DFT results

We ran optPBE-vdW on V2NbTa2C5 (space group I4/mmm) (remark: doubtful: it includes the strain energy of another functional's geometry) and found that its formation energy is -0.6 eV per atom. When a neutral Sc antisite on the Ni site in Sc₄Ru₂NiGa (space group R-3m) (32-atom simulation cell) is calculated with LDA, the density of states within about 0.4 eV of the Fermi level is 0.681 states/eV per atom. When a (110) slab of Mg₃Zn₂Sn (space group P4/mmm) (4.7 Å thick film) is calculated with PET-MAD-S 1.6 (machine-learned potential), the surface energy is 0.6 J/m². When In3GaAl3N7 (space group Cm) is calculated with r²SCAN, the volume is 13 Å³ per atom. When ZnGaAlO₄ (space group Imma) is calculated with AK13, the mean electronic relative permittivity is 3.325 and the long-wavelength refractive index (mean over directions) is 1.823. We ran HSE06 on P-site Te in CrCoP (space group Pnma) (1 out of 8) (remark: doubtful) and found that its net spin moment of the cell is 28.46 μB and its largest spin moment on one atom is 3.184 μB. We ran r²SCAN on a neutral Ge vacancy (site 3 of 3) in Ge₃Si₆C (space group Imm2) (relative to the pure elements, supercell of 50 atoms) and found that its formation energy is 2.3 eV. When KIrTe₂ (space group C2/m) is calculated with LAK (remark: doubtful), the hole mass (harmonic mean over directions) is 1.352 m_e. When a neutral V vacancy (next to 4 Al, 2 Co and 8 V) in V2CoAl (space group I4/mmm) (32-atom cell, from the pure elements) is calculated with PBEsol, the formation energy is 2.5 eV. When a neutral Te vacancy (site 1 of 2) in La5GaTe8 (space group I-4) (28-atom cell, from the pure elements) is calculated with HSE06 (remark: doubtful: it includes the strain energy of another functional's geometry), the formation energy is 3.3 eV. When Cu₄MnTeSe₃ (space group Cm) is calculated with PET-OMat-S (machine-learned potential), the shear modulus (Hill average) is 19.12 GPa, the Young's modulus (Hill average) is 51.74 GPa, the highest zone-centre vibration of the computed cell is 229.3 cm⁻¹, the energy of mixing from Cu4MnSe4 and Cu4MnTe4 in the I-42m structure is 4.611 meV/atom, the Poisson's ratio (Hill average) is 0.353 and the longitudinal speed of sound in a polycrystal is 3.741 km/s. When AlIn₃PAsSb₂ (space group Amm2) is calculated with PBEsol, the bulk modulus is 53 GPa. When W-site Nb in Fr₂WF₆ (space group Fm-3m) (1 out of 4) is calculated with r²SCAN, the lattice constant a is 9.277 Å, the mean distance from the doped site to its 6 nearest neighbours is 1.970 Å and the change in volume per atom is 0.303 %. When a (010) slab of Ti₃S (space group Cmcm) (9.2 Å thick film) is calculated with LDA, the calculated band gap is 0.0 eV. When bulk Ti3S (phase not stated) is measured, the band gap is 0 eV (metallic, no gap). When Mo₆Ag (space group Fmmm) is calculated with BEEF-vdW (remark: doubtful: it includes the strain energy of another functional's geometry), the formation energy is 0.1 eV per atom. When a neutral Mn vacancy (4-fold site) in cubic quadruple perovskite LaMn₇O₁₂ (relative to the pure elements, supercell of 40 atoms) is calculated with HSE06 (remark: doubtful: it includes the strain energy of another functional's geometry), the formation energy is 5.1 eV. When a neutral Pd-on-Co antisite in La2CoPdC (space group P4/mmm) (30-atom cell) is calculated with r²SCAN, the mean outward shift of the defect site's first shell of neighbours is 0.182 Å and the largest shift of a host atom is 0.184 Å. When CdZnSe₂ (space group R3m) is calculated with PBEsol, the calculated widest gap near the Fermi level is 0.596 eV and the calculated gap between filled and empty levels is 0.596 eV. Experiment gives CdZnSe2 (alloy, F-43m) a band gap of 2.1 eV (experimental value quoted from Adachi's 2009 compilation). When a (110) slab of Sr₄RhAg₂ (space group C2/m) (4.4 Å thick film) is calculated with HSE06, the calculated band gap is 0.0 eV. When an ultrathin sheet of CdPSe₂S (space group C2/m) (number of layers: 1) is calculated with r²SCAN+D3(BJ), the cleavage energy is 0.3 J/m². We ran PBEsol on the (110) surface of IrNiCu2 (space group P4mm) (3.7 Å film) and found that its net magnetic moment is 0.4 μB per atom. When La-site Sr in La₆NbO₁₂ (space group R-3) (1 out of 12) is calculated with HSE06 (remark: doubtful: it includes the strain energy of another functional's geometry), the substitution energy is 5.0 eV. When HfZr₅NbN₇ (space group R3m) is calculated with r²SCAN, the lattice constant a is 3.221 Å and the lattice constant c is 55.11 Å. We ran HSE06 on a (100) slab of La₂Ni₂Ga (space group Cmmm) (5.9 Å thick film) (remark: doubtful: it includes the strain energy of another functional's geometry) and found that its surface energy is 1.1 J/m². When a (101) slab of HfO₂ (space group P4₂/nmc) (14.6 Å thick film) is calculated with HISS+SOC, the calculated band gap is 6.7 eV. In experiments on bulk HfO2 (monoclinic, P21/c), the band gap is 5.7 eV. We ran PET-OMat-S (machine-learned potential) on a neutral Y vacancy in Y₃Fe₄Si₄ (space group I-43m) (relative to the pure elements, supercell of 33 atoms) and found that its formation energy is 3.3 eV. We ran r²SCAN on chalcopyrite AgGaS₂ (space group I-42d) and found that its lattice constant a is 5.749 Å and its lattice constant c is 10.40 Å. In the lab, it shows a = 5.755 Å. We ran PBEsol on Bi substituting for Sb (4-fold site) in La2Pd4AuSb3 (space group C222) (1 in 9) and found that its density of states within about 0.4 eV of the Fermi level is 0.478 states/eV per atom. When a (11-20) slab of InGa₃N₂As₂ (space group P3m1) (9.1 Å thick film) is calculated with HSE03, the ionization potential is 4.7 eV. We ran PBEsol on a (11-20) slab of CdHgS₂ (space group P3m1) (10.4 Å thick film) and found that its electron affinity is 4.6 eV. We ran BEEF-vdW on a (0001) slab of Fe₂Ni₇ (space group P-31m) (18.1 Å thick film) and found that its density of states within about 0.2 eV of the Fermi level is 1.044 states/eV per atom, its spin polarisation near the Fermi level is -71.10 % and its largest spin moment on one atom is 2.698 μB. When a (100) slab of CaPt₂Ga₂ (space group P4/nmm) (4.1 Å thick film) is calculated with vdW-DF3-opt2 (remark: doubtful: it includes the strain energy of another functional's geometry), the surface energy is 1.1 J/m².